Calculated properties

Q: What does PBEsol give for Rb₃NaI₈ [Cm] (remark: without LO-TO splitting)?
A: The highest zone-center phonon is 156 cm⁻¹.

Q: What does HSE06 give for Sc3In2Al2N7 [R-3m] (+2% biaxial strain in the (0001) plane, other dimensions held) (remark: without LO-TO splitting)?
A: The highest zone-center phonon is 701 cm⁻¹.

Q: What does PBEsol give for SrMgZn₄ [P6/mmm] (remark: without LO-TO splitting)?
A: The highest zone-center phonon is 235 cm⁻¹.

Task: estimate the PET-OMAD-S (machine-learned potential) result for Sc2ZrIn [P4/mmm] (-1% biaxial strain in the (001) plane) (remark: doubtful: it relaxed to a cell whose proportions differ from the given one's by over 8%; without LO-TO splitting).
Answer: highest zone-center phonon 181 cm⁻¹

Q: What does PBEsol give for HgZnSe2 [Cm] (at 4 GPa) (remark: without LO-TO splitting)?
A: The highest zone-center phonon is 242 cm⁻¹.

Task: estimate the r2SCAN result for Ba₄P₂FBr [P2/m] (remark: without LO-TO splitting).
Answer: highest zone-center phonon 242 cm⁻¹

Q: What does SevenNet-0+D3(BJ) (machine-learned potential) give for CuCdI₃ [C2/m] (remark: without LO-TO splitting)?
A: The highest zone-center phonon is 180 cm⁻¹.

Task: estimate the PBEsol result for AgZrRuRh [F4̄3m] (remark: without LO-TO splitting).
Answer: highest zone-center phonon 179 cm⁻¹

In the lab, unstrained Cu2ZnSnSe4 (I-4) shows a highest zone-centre phonon of 236 cm⁻¹ (powder, Raman).
Task: estimate the PBEsol result for kesterite-type Cu₂ZnSnSe₄ (+3% shear strain between [110] and [001]) (remark: without LO-TO splitting).
Answer: highest zone-center phonon 223 cm⁻¹

Task: estimate the HSE06 result for Hf₅Hg [P4/mmm] (remark: without LO-TO splitting).
Answer: highest zone-center phonon 145 cm⁻¹

Q: What does PET-OMAD-S (machine-learned potential) give for ScIn6GaN8 [P3m1] (remark: without LO-TO splitting)?
A: The highest zone-center phonon is 629 cm⁻¹.

Q: What does PBEsol give for ZrTiNi₂Ge₄ [P4mm] (at 15 GPa) (remark: without LO-TO splitting)?
A: The highest zone-center phonon is 318 cm⁻¹.

Q: What does PBEsol give for Ba₂ZrNbO₆ [Fm3̄m] (remark: without LO-TO splitting)?
A: The highest zone-center phonon is 755 cm⁻¹.

Q: What does PET-OMat-S (machine-learned potential) give for Pt₂SiGe₃ [P3m1] (remark: without LO-TO splitting)?
A: The highest zone-center phonon is 369 cm⁻¹.

Experiment gives unstrained HfS2 (P-3m1) a highest zone-centre phonon of 336 cm⁻¹ (single crystal, Raman scattering).
Q: What does rev-vdW-DF2 give for 1T-HfS₂ [P3̄m1] (+1% biaxial strain in the (0001) plane) (remark: without LO-TO splitting)?
A: The highest zone-center phonon is 320 cm⁻¹.

Q: What does r2SCAN+D3(BJ) give for In2Ga2Se3Te [R3m] (remark: without LO-TO splitting)?
A: The highest zone-center phonon is 291 cm⁻¹.